{"formula": "BaSrZr2O6", "sg": "Pmm2", "xc": "LDA", "volume [Å³/atom]": 14.0}
{"formula": "tetragonal TaRu", "xc": "PBE", "computed band gap [eV]": 0.00}
{"formula": "Sr₃AsBi", "sg": "#221", "xc": "PBEsol", "density [g/cm³]": 4.653, "mean distance to the nearest neighbour [Å]": 3.140, "lattice constant a [Å]": 5.800, "mean distance from the As site to its 6 nearest neighbours [Å]": 2.900}
{"formula": "Zn₃Al₂Ge₃N₈", "sg": "#6", "xc": "PBE", "computed band gap [eV]": 0.00}
{"formula": "L10 NiFe", "sg": "P4/mmm", "case": "+1% uniaxial strain along [100]", "xc": "PBEsol", "density of states within about 0.2 eV of the Fermi level [states/eV per atom]": 0.646, "mean Fermi velocity [10⁵ m/s]": 4.548, "spin polarisation near the Fermi level [%]": -34.50, "largest spin moment on one atom [μB]": 2.550, "observed": "unstrained NiFe (alloy, Fm-3m): ordered moment 2.6 μB (for Fe, neutron diffuse scattering)"}
{"formula": "GaRu₂Al", "sg": "#225", "xc": "PET-OMat-S (machine-learned potential)", "energy of formation [eV/atom]": -0.44}
{"formula": "Sr₂TiN₂I₂", "sg": "#139", "case": "under 10 GPa", "xc": "PBEsol", "remark": "doubtful: the gap is so narrow that the bands may be inverted", "mean electron mass [m_e]": 0.53}
{"formula": "potassium hexachlorotungstate(IV) (K₂WCl₆)", "sg": "#225", "case": "under 1 GPa", "xc": "PBEsol", "density of states at the Fermi level [states/eV per atom]": 1.131}
{"formula": "rock-salt NaF", "sg": "Fm-3m", "xc": "PBE", "mean electronic relative permittivity": 1.852, "long-wavelength refractive index (mean over directions)": 1.361, "birefringence (extraordinary less ordinary index)": 0.000, "observed": "electronic permittivity 1.74, refractive index 1.3 (at 589 nm)"}
{"formula": "V₂MoS₆", "sg": "#136", "xc": "WC", "density of states within about 0.4 eV of the Fermi level [states/eV per atom]": 0.731}
{"formula": "Ge₇Si₉", "sg": "#6", "xc": "PBEsol", "volume [Å³/atom]": 21.3}
{"formula": "AlB2-type erbium disilicide", "case": "-1% uniaxial deformation along [0001]", "xc": "MACE-MPA-0 (machine-learned potential)", "energy relative to the unstrained cell [meV/atom]": 0.741, "uniaxial stress, positive in tension [GPa]": -1.261}
{"formula": "HfTi₂V₂N₅", "sg": "#166", "case": "-1.6% uniaxial deformation along [0001]", "xc": "PBEsol", "volume [Å³/atom]": 9.3}
{"formula": "orthorhombic tridymite (silica)", "sg": "#20", "case": "[010] axis strained by -4.5%, remaining dimensions unchanged", "xc": "non-SCC DFTB (tight binding)", "energy relative to the unstrained cell [meV/atom]": 7.793, "uniaxial stress, positive in tension [GPa]": -3.949}
{"formula": "Pd₇Ga₃", "sg": "#12", "case": "biaxial ε∥ = -2%, (001) plane", "xc": "PBE", "computed band gap [eV]": 0.00}
{"formula": "magnesium arsenide (Mg₃As₂)", "sg": "#224", "case": "biaxial ε∥ = +1.6%, (001) plane", "xc": "PET-OMat-S+D3(BJ) (machine-learned potential)", "lowest optical phonon at the zone centre (negative if imaginary) [cm⁻¹]": -61.23}
{"formula": "PtCoNi₂Ge₂Si₂", "sg": "#6", "xc": "PBEsol", "shortest distance from Ni to its first shell of neighbours [Å]": 2.274, "longest distance from Ni to its first shell of neighbours [Å]": 2.809}
{"formula": "SbBN₂", "sg": "#156", "xc": "LDA", "density of states within about 0.4 eV of the Fermi level [states/eV per atom]": 0.191}
{"formula": "Zr₃Sn₃N₈", "sg": "#146", "xc": "PET-OMat-S (machine-learned potential)", "bulk modulus [GPa]": 118}
{"formula": "YGe₂InTe₅", "sg": "#156", "case": "biaxial ε∥ = -2%, (0001) plane", "xc": "rev-vdW-DF2", "energy relative to the unstrained cell [meV/atom]": 6.296, "mean in-plane stress, positive in tension [GPa]": -1.678}
{"formula": "rhombohedral indium oxide", "xc": "MS2", "computed smallest direct gap [eV]": 1.397, "observed": "In2O3 (Ia-3): band gap 2.89 eV"}
{"formula": "Gd₃CeO₄", "sg": "#38", "xc": "SevenNet-0 (machine-learned potential)", "lowest optical phonon at the zone centre (negative if imaginary) [cm⁻¹]": 55.97}
{"formula": "InB₂P₃", "sg": "#63", "xc": "rev-vdW-DF2", "volume [Å³/atom]": 16.3}
{"formula": "PtNi3Si4", "sg": "Pm", "case": "+3.38% shear strain between [100] and [010]", "xc": "PBE", "mean distance to the nearest neighbour [Å]": 2.317, "shortest distance from Ni to its first shell of neighbours [Å]": 2.262, "longest distance from Ni to its first shell of neighbours [Å]": 2.806}
{"formula": "SnGeSi₂O₈", "sg": "#44", "xc": "SevenNet-l3i5+D3(BJ) (machine-learned potential)", "volume [Å³/atom]": 9.4}
{"formula": "trigonal selenium", "sg": "#154", "xc": "MACE-MPA-0+D3(BJ) (machine-learned potential)", "remark": "doubtful: it relaxed to a cell whose proportions differ from the given one's by over 8%; without LO-TO splitting", "top optical phonon [cm-1]": 205, "observed": "highest zone-centre phonon 233 cm⁻¹ (trigonal, vibrational spectroscopy)"}
{"formula": "fluorite calcium fluoride", "case": "biaxial ε∥ = +2%, (001) plane", "xc": "PBE", "energy relative to the unstrained cell [meV/atom]": 4.981, "mean in-plane stress, positive in tension [GPa]": 3.260}
{"formula": "Cu2O", "sg": "Pn-3m", "case": "+3% biaxial strain in the (001) plane", "xc": "PET-OMAD-S+D3(BJ) (machine-learned potential)", "volume [Å³/atom]": 12.2, "observed": "unstrained Cu2O (Pn-3m): volume 12.96 Å³/atom (diffraction)"}
{"formula": "TiFe3Ge8", "sg": "C222", "xc": "LDA", "density of states within about 0.4 eV of the Fermi level [states/eV per atom]": 0.650, "spin polarisation near the Fermi level [%]": -17.50, "largest spin moment on one atom [μB]": 1.129}
{"formula": "Ag3Cu3Sn2", "sg": "Pm", "case": "+2% uniaxial strain along [100]", "xc": "PBE", "energy relative to the unstrained cell [meV/atom]": 0.890, "uniaxial stress, positive in tension [GPa]": 0.750}
{"formula": "GaAlN₂", "sg": "#156", "xc": "GW (G0W0 from PBEsol)", "computed smallest direct gap [eV]": 4.320}
{"formula": "WTi₃O₈", "sg": "#12", "case": "biaxial ε∥ = -1%, (001) plane", "xc": "LDA", "density of states within about 0.4 eV of the Fermi level [states/eV per atom]": 0.490, "largest spin moment on one atom [μB]": 0.000}